CdSeO4 (Pmn21) / r2SCAN / atomic volume: 13.5 Å³/atom
orthorhombic YSi3N5 (P212121) / r2SCAN / atomic volume: 11.3 Å³/atom
tetragonal Ba2ZnGe2OS6 (P-421m) / r2SCAN / atomic volume: 25.1 Å³/atom [expt.: volume = 24.96 Å³/atom (diffraction)]
triclinic Pb2AuI7 (P-1) / r²SCAN+rVV10 / atomic volume: 38.4 Å³/atom
trigonal RbFeMo2O8 (P-3m1) / r²SCAN+U / atomic volume: 17.6 Å³/atom
A-site-ordered spinel CuGaCr4S8 / r2SCAN / atomic volume: 17.6 Å³/atom
monoclinic Mg3Nb2O8 (C2/m) / r2SCAN / atomic volume: 11.8 Å³/atom
Tl2MoO4 (C2) / r2SCAN / atomic volume: 19.5 Å³/atom [expt.: Tl2MoO4 (P-3m1): volume = 19.68 Å³/atom (350 K, diffraction)]
orthorhombic La3BiO7 (Cmcm) / r2SCAN / atomic volume: 15.7 Å³/atom
hexagonal IrAl3 (P63/mmc) / r2SCAN / atomic volume: 15.3 Å³/atom
tetragonal Ba4SbAsO (I4mm) / r²SCAN+rVV10 / atomic volume: 34.5 Å³/atom
pyrochlore Dy2Sn2O7 / r2SCAN / atomic volume: 12.7 Å³/atom